First-principles data

TaW4Nb (Cmm2) by SCAN → mean density of states in a window of roughly ±0.2 eV centred on E_F 0.487 states/eV per atom
HfTa2VC3 (R3m) by HSE06 → mean density of states in a window of roughly ±0.2 eV centred on E_F 0.536 states/eV per atom
Sr2CuSi (R3m) by MACE-MPA-0 (machine-learned potential) → lowest zone-center optical phonon frequency (negative if imaginary) 77.89 cm⁻¹
K2Ba2BiSb (P-4m2), 1 + 1 superlattice by r²SCAN → mean clamped-ion dielectric constant 5.787, polarization-averaged long-wavelength refractive index 2.406
ordered Ba0.5Sr0.5WO4 (I-4) by HSE06 → average volume per atom 15.9 Å³/atom
ordered SrHf0.5Zr0.5O3 (Cm) by HSE06 → calculated electronic band gap 5.28 eV
TiTaS3Se (P3m1) by PBEsol+DMFT → largest local d moment surviving at long times in the paramagnet 0.068 μB, maximum instantaneous local moment of a d shell 1.474 μB, quasiparticle mass renormalization 1.041
GaAl2AsN2 (P3m1) by rSCAN → mean density of states in a window of roughly ±0.4 eV centred on E_F 0.115 states/eV per atom
RbIO3 (R3c) by r²SCAN → average volume per atom 18.7 Å³/atom [experiment: RbIO3 (Pm-3m): volume = 18.47 Å³/atom (diffraction)]
Mg3Cd2HgSe6 (P3m1) by PBEsol → bulk modulus 50 GPa
MgO (P3m1), +3.6% shear strain between [1-100] and [11-20] by PBEsol → lowest zone-center optical phonon frequency (negative if imaginary) 79.56 cm⁻¹, mean clamped-ion dielectric constant 3.083, polarization-averaged long-wavelength refractive index 1.756 [experiment: unstrained MgO (Fm-3m): refractive index = 1.74 (at 589 nm); unstrained MgO (rocksalt, Fm-3m): electronic permittivity = 2.95 (single crystal, 295 K, infrared reflectance)]
CaMgSbH (P4/nmm) by LDA+SOC → lowest zone-center optical phonon frequency (negative if imaginary) 92.76 cm⁻¹
ordered Al0.5In0.5Te0.5S2.5 (P1) by PBEsol → average volume per atom 25.2 Å³/atom
InGaP2O8 (C2) by HSE06 → formation energy -2.15 eV atom⁻¹
BaCa2SeO6 (R-3), -2% biaxial strain in the (0001) plane by PBEsol → lowest zone-center optical phonon frequency (negative if imaginary) 97.78 cm⁻¹, mean clamped-ion dielectric constant 3.909, polarization-averaged long-wavelength refractive index 1.977, birefringence (n_e − n_o) -0.014
chalcopyrite CuBSe2 (I-42d) by PBEsol → G_Hill 52.43 GPa, VRH Young's modulus 134.1 GPa, elastic tensor component C11 152.6 GPa, elastic tensor component C12 77.47 GPa, elastic tensor component C13 78.01 GPa, elastic tensor component C33 139.4 GPa
ordered Cs0.25K0.25Rb0.5MgSb (I4mm) by r²SCAN+D3(BJ) → mean clamped-ion dielectric constant 6.618, polarization-averaged long-wavelength refractive index 2.572
ScBi3Se4Te2 (Cm) by MACE-MPA-0+D3(BJ) (machine-learned potential) → lowest zone-center optical phonon frequency (negative if imaginary) 38.81 cm⁻¹
FrInTe2 (P63/mmc) by r²SCAN → electron effective mass 0.31 mₑ
SrZn2Ga3 (P6/mmm) by PET-OMat-S (machine-learned potential) → elastic tensor component C44 15.09 GPa, Poisson's ratio (Hill) 0.300, longitudinal sound speed in the polycrystalline material 3.615 km/s, polycrystalline transverse sound velocity 1.933 km/s, Θ_D (elastic) 235.1 K
ordered In0.25Al0.75As0.5Sb0.5 (R3m) by mTASK → electron effective mass 0.14 mₑ
Li2ZnSnS3Se (P1) by HSE06 → calculated direct band gap 3.122 eV, m_h* (harmonic average over directions) 0.608 mₑ
CsH2I (Pmmn) by GW (G0W0 from LDA) → calculated electronic band gap 6.55 eV
AgSbO2 (C2/c) by r²SCAN+D4 → calculated direct band gap 1.468 eV
LaAlCl6 (Fm-3m) by PBEsol+SOC → average volume per atom 32.4 Å³/atom
B20 RuGe (P2_13), +0.5% uniaxial strain along [110] by B3PW91 (remark: doubtful) → calculated electronic band gap 1.03 eV [experiment: unstrained RuGe (B20 cubic, P213): band gap = 0.15 eV (ceramic, electrical resistivity)]
As2Se3 (C2/m) by r²SCAN+D3(BJ) → minimum first-shell distance around As 2.415 angstrom, maximum first-shell bond length around arsenic 2.843 angstrom
Zr2VC2N (P-3m1) by PBEsol → lowest zone-center optical phonon frequency (negative if imaginary) 151.0 cm⁻¹, phonon contribution to the basal-plane electrical resistivity at 300 K 47.96 μΩ-cm, e-ph resistivity at 300 K (I ∥ c) 78.35 μΩ-cm, λ 0.512, mean free path l_e of conduction electrons at 300 K 3.982 nm
HfSnO4 (Pnc2) by LDA (remark: doubtful: it includes the strain energy of another functional's geometry) → formation energy -3.00 eV atom⁻¹
NbRuNiAl (I-4m2), at 4 GPa by HSE06 (remark: without LO-TO splitting) → highest optical phonon frequency at Γ 352 cm⁻¹
La2PdCu (P4/mmm) by r²SCAN → mean density of states in a window of roughly ±0.2 eV centred on E_F 0.857 states/eV per atom, average Fermi velocity 4.402 10⁵ m/s
Na2Al2S3Te (C2) by PBEsol+D3(BJ) (remark: doubtful: it includes the strain energy of another functional's geometry) → formation energy -1.10 eV atom⁻¹